crystal  space group  theory  cell volume per atom [Å^3/atom]  experiment
Ba5Ge2N6  P2_12_12_1  DFT-r2SCAN  19.9  -
Cu3Th  P6_3/mmc  DFT-r2SCAN  17.9  -
MnFe5Al6  Cmmm  DFT-r2SCAN  13.0  -
Cs12CrIr3F28  Immm  DFT-r2SCAN  20.4  -
Al5As3Se3  Pmm2  DFT-r2SCAN  24.1  -
Sc2Se3O9  P6_3/m  DFT-r2SCAN  15.9  volume = 15.68 Å³/atom (diffraction)
β-V2Pb3O8  -  DFT-r2SCAN  15.5  V2Pb3O8 (R-3m): volume = 16.27 Å³/atom (diffraction)
Ag2InAlTe4  I-4  r2SCAN+rVV10  31.8  -